Computed values

## HfTa<sub>3</sub>Si<sub>4</sub> (Pm)
MACE-MPA-0 (machine-learned potential) results
formation energy: -0.53 eV per atom

## HfGeO<sub>4</sub> (P-4m2)
DFT (r2SCAN) results
volume: 10.5 Å³ per atom
experiment: HfGeO4 (I41/a): volume = 10.34 Å³/atom (diffraction)

## HfSnSSe3 (P3m1), -2% biaxial strain in the (0001) plane
r²SCAN+D3(BJ) results
computed band gap: 0.42 eV

## pyrochlore Pb<sub>2</sub>Ta<sub>2</sub>O<sub>7</sub>
HSE06@PBE results
computed smallest direct gap: 3.116 eV

## wurtzite CdSe (P6<sub>3</sub>mc)
DFT (r2SCAN) results
volume: 28.9 Å³ per atom
experiment: volume = 28.05 Å³/atom (diffraction)

## Mn<sub>6</sub>InGaC<sub>2</sub> (P4/mmm), ε<sub>biax</sub> = -1.5% in the (001) plane
MACE-MPA-0 (machine-learned potential) results
volume: 11.8 Å³ per atom

## ScTaSbP (P-6m2), under uniaxial strain of -1.2% in the [1-100] direction
PET-OMat-S (machine-learned potential) results
energy relative to the unstrained cell: 0.626 meV/atom
uniaxial stress, positive in tension: -0.838 GPa

## ordered In0.25Ga0.25Al0.5N (P-42m, tetragonal), +2.25% [110]/[001] shear strain
DFT (PBEsol) results
mean electron effective mass: 0.21 electron masses

## KMgSb (P4/nmm), fixed KMgBi cell
PBE0@PBE results
computed band gap: 2.41 eV

## Ge2P2Te, sheet, -1.2% biaxial strain in its plane
DFT (PBEsol) results
computed band gap: 0.00 eV

## Hf2MoN3 (P-3m1), -1.2% biaxial strain in the (0001) plane
DFT (r2SCAN) results
volume: 11.0 Å³ per atom

## PdAuSn6Bi2 (P2), -2.4% biaxial strain in the (100) plane
LAK results
remark: doubtful
density of states within about 0.2 eV of the Fermi level: 0.367 states/eV per atom